## CoCu2Ni [Cmmm]
GGA-PBEsol results
net moment: 0.5 μB per atom

## HfTiV2O8 [Cmm2, no. 35]
r²SCAN results
net moment: 0.2 μB per atom

## VTa2NbO8 [Cmmm, no. 65]
revPBE results
net moment: 0.3 μB per atom

## KNaFeF4 [Amm2, no. 38], lattice fixed to that of KNaMnF4
PBEsol+U results
net moment: 0.0 μB per atom

## L11 NiCu [R-3m, no. 166], -1% biaxial strain parallel to (0001)
GGA-PBEsol results
remark: doubtful
net moment: 0.0 μB per atom

## FeNiB2 [Amm2, no. 38], +0.75% shear deformation between [001] and [010]
vdW-DF2 results
net moment: 0.3 μB per atom

## Hf3Co3GeSi2 [P-62m]
GGA-PBEsol results
remark: doubtful
net moment: 0.0 μB per atom

## FeCoNi [I4mm]
SCAN results
net moment: 1.7 μB per atom
expt.: Fe0.3333Co0.3333Ni0.3333 (alloy, Fm-3m): saturation moment per atom 1.7 μB (5 K, SQUID magnetometry)

## FeCoB2 [Amm2, no. 38]
GGA-PBEsol results
net moment: 0.2 μB per atom

## ZrMnSi2 [Immm, no. 71]
GGA-PBE results
net moment: 0.3 μB per atom

## NiFe [R-3m, no. 166]
GGA-PBE results
net moment: 1.6 μB per atom
expt.: NiFe (alloy, Fm-3m): saturation moment per atom 1.64 μB (magnetic induction)

## SrPbRu2O6 [Pmma, no. 51], ordered Pmma structure with 67% unlike-atom pairs
LDA results
net moment: 0.2 μB per atom